Computed values

orthorhombic PtAu$_{2}$CrO$_{6}$ (Cccm, No. 66) / r2SCAN+U (remark: the magnetic order is undecided) / max. atomic moment 2.24 μ_B / magnetic polarization J 0.24 T / Fermi-level spin polarization magnitude 68 % / energy by which FM order is favored over the best competing order 1 meV per magnetic atom
tetragonal Li$_{2}$CuF$_{6}$ (P4$_{2}$/mnm, No. 136) / r²SCAN / max. atomic moment 0.56 μ_B / magnetic polarization J 0.00 T / energy by which FM order is favored over the best competing order -9 meV per magnetic atom
monoclinic SrLa$_{2}$MnO$_{6}$ (P2$_{1}$/c, No. 14) / r2SCAN+U (remark: the magnetic order is undecided) / max. atomic moment 2.60 μ_B / magnetic polarization J 0.25 T / energy by which FM order is favored over the best competing order 0.0 meV per magnetic atom
Mn3Fe4Pd (Fmmm) / r²SCAN / max. atomic moment 3.68 μ_B / magnetic polarization J 2.47 T / Fermi-level spin polarization magnitude 52 % / energy by which FM order is favored over the best competing order 7 meV per magnetic atom
orthorhombic Sc$_{5}$Ge$_{2}$ (Pnma, No. 62) / r²SCAN (remark: the magnetic order is undecided) / max. atomic moment 0.36 μ_B / magnetic polarization J 0.00 T / Fermi-level spin polarization magnitude 0.00 % / energy by which FM order is favored over the best competing order -1 meV per magnetic atom
GdRuO3 (Cmcm) / r²SCAN / max. atomic moment 6.85 μ_B / magnetic polarization J 0.00 T / energy by which FM order is favored over the best competing order -22 meV per magnetic atom
NiFeHfO5 (Pc) / r2SCAN+U / max. atomic moment 3.87 μ_B / magnetic polarization J 0.14 T / energy by which FM order is favored over the best competing order -70 meV per magnetic atom
monoclinic LaRuF$_{7}$ (P2/c, No. 13) / r2SCAN+rVV10 / max. atomic moment 1.16 μ_B / magnetic polarization J 0.00 T / energy by which FM order is favored over the best competing order -20 meV per magnetic atom
tetragonal Mn$_{4}$PdPt$_{3}$ (I4/mmm, No. 139) / BEEF-vdW / max. atomic moment 3.89 μ_B / magnetic polarization J 0.00 T / Fermi-level spin polarization magnitude 0.00 % / energy by which FM order is favored over the best competing order -224 meV per magnetic atom
Zr3Co2Ni2Sn3 (I-4m2) / PBEsol (remark: the magnetic order is undecided) / max. atomic moment 1.28 μ_B / magnetic polarization J 0.00 T / Fermi-level spin polarization magnitude 0.00 % / energy by which FM order is favored over the best competing order -1 meV per magnetic atom
rhombohedral YCu₃GaTc₃O₁₂ (R3̄) / r2SCAN+U / max. atomic moment 1.63 μ_B / magnetic polarization J 0.34 T
orthorhombic LiFe$_{2}$NbO$_{6}$ (Pbcn, No. 60) / r²SCAN / max. atomic moment 3.64 μ_B / magnetic polarization J 0.00 T / energy by which FM order is favored over the best competing order -319 meV per magnetic atom
monoclinic HfTi$_{3}$O$_{5}$ (Pm, No. 6) / r2SCAN+U / max. atomic moment 1.17 μ_B / magnetic polarization J 0.00 T
cubic FeRhSb (F$\bar{4}$3m, No. 216) / r²SCAN / max. atomic moment 3.43 μ_B / magnetic polarization J 0.84 T / Fermi-level spin polarization magnitude 9 % / energy by which FM order is favored over the best competing order 38 meV per magnetic atom
tetragonal MoMn$_{3}$As$_{3}$ (P4/nmm, No. 129) / r2SCAN+rVV10 / max. atomic moment 3.61 μ_B / magnetic polarization J 0.79 T / Fermi-level spin polarization magnitude 15 % / energy by which FM order is favored over the best competing order 9 meV per magnetic atom
rhombohedral CoCrO$_{4}$H$_{2}$ (R$\bar{3}$m, No. 166) / r2SCAN+U / max. atomic moment 2.40 μ_B / magnetic polarization J 0.00 T / energy by which FM order is favored over the best competing order -34 meV per magnetic atom
monoclinic YMn₂GaZr₂N₆ (Cm) / r²SCAN / max. atomic moment 3.63 μ_B / magnetic polarization J 0.00 T / energy by which FM order is favored over the best competing order -209 meV per magnetic atom
monoclinic Ta$_{2}$Se$_{5}$ (P2$_{1}$/m, No. 11) / r2SCAN+rVV10 / max. atomic moment 0.40 μ_B / magnetic polarization J 0.00 T / Fermi-level spin polarization magnitude 5 % / energy by which FM order is favored over the best competing order -25 meV per magnetic atom
monoclinic CaFeScO$_{4}$ (P2$_{1}$/c, No. 14) / r2SCAN+U / max. atomic moment 3.96 μ_B / magnetic polarization J 0.00 T / energy by which FM order is favored over the best competing order -54 meV per magnetic atom
cubic W$_{3}$Co$_{2}$Al (Fd$\bar{3}$m, No. 227) / r²SCAN / max. atomic moment 1.49 μ_B / magnetic polarization J 0.55 T / Fermi-level spin polarization magnitude 16 % / energy by which FM order is favored over the best competing order 47 meV per magnetic atom
tetragonal Fe$_{3}$TiN$_{4}$ (I$\bar{4}$2m, No. 121) / r²SCAN / max. atomic moment 3.13 μ_B / magnetic polarization J 0.00 T / Fermi-level spin polarization magnitude 0.00 %
tetragonal Hf$_{5}$Mo$_{2}$Co$_{8}$Al$_{5}$ (I4/mmm, No. 139) / r²SCAN (remark: the magnetic order is undecided) / max. atomic moment 1.16 μ_B / magnetic polarization J 0.00 T / Fermi-level spin polarization magnitude 0.00 % / energy by which FM order is favored over the best competing order -23 meV per magnetic atom
orthorhombic SrNiN (Pnma, No. 62) / PBEsol / max. atomic moment 0.25 μ_B / magnetic polarization J 0.00 T / Fermi-level spin polarization magnitude 0.00 % / energy by which FM order is favored over the best competing order -5 meV per magnetic atom
tetragonal TcAu$_{2}$Tl$_{5}$ (I4/mcm, No. 140) / r²SCAN / max. atomic moment 2.05 μ_B / magnetic polarization J 0.13 T / Fermi-level spin polarization magnitude 17 % / energy by which FM order is favored over the best competing order 31 meV per magnetic atom
monoclinic FeCo$_{3}$Rh$_{4}$Si$_{4}$ (Pm, No. 6) / r²SCAN / max. atomic moment 2.67 μ_B / magnetic polarization J 0.53 T / Fermi-level spin polarization magnitude 50 % / energy by which FM order is favored over the best competing order 10 meV per magnetic atom
WSeF2 (P4/mbm) / r2SCAN+U+rVV10 / max. atomic moment 1.20 μ_B / magnetic polarization J 0.00 T / Fermi-level spin polarization magnitude 0.00 % / energy by which FM order is favored over the best competing order -29 meV per magnetic atom
K3TlTi2Nb2Te8 (P-3m1) / r²SCAN (remark: the magnetic order is undecided) / max. atomic moment 0.91 μ_B / magnetic polarization J 0.05 T / Fermi-level spin polarization magnitude 60 % / energy by which FM order is favored over the best competing order 0.0 meV per magnetic atom
tetragonal U$_{4}$Co$_{4}$GaAl (P4/m, No. 83) / r²SCAN / max. atomic moment 1.62 μ_B / magnetic polarization J 0.42 T / Fermi-level spin polarization magnitude 12 %
low-temperature orthorhombic La$_{2}$NiO$_{4}$ / r2SCAN+U / max. atomic moment 1.61 μ_B / magnetic polarization J 0.00 T / energy by which FM order is favored over the best competing order -120 meV per magnetic atom; vs experiment: ordered moment = 1.7 μB (for Ni, roughly, by neutron diffraction)
monoclinic Ca$_{2}$CoFe$_{2}$N$_{3}$ (C2/m, No. 12) / r²SCAN / max. atomic moment 2.68 μ_B / magnetic polarization J 0.00 T / energy by which FM order is favored over the best competing order -253 meV per magnetic atom
triclinic Bi$_{2}$VTe$_{5}$ (P$\bar{1}$, No. 2) / r2SCAN+rVV10 (remark: the magnetic order is undecided) / max. atomic moment 1.74 μ_B / magnetic polarization J 0.07 T / Fermi-level spin polarization magnitude 6 % / energy by which FM order is favored over the best competing order 0.0 meV per magnetic atom
rhombohedral Ni$_{4}$AlGeO$_{8}$ (R3m, No. 160) / r2SCAN+U / max. atomic moment 1.87 μ_B / magnetic polarization J 0.26 T / energy by which FM order is favored over the best competing order -98 meV per magnetic atom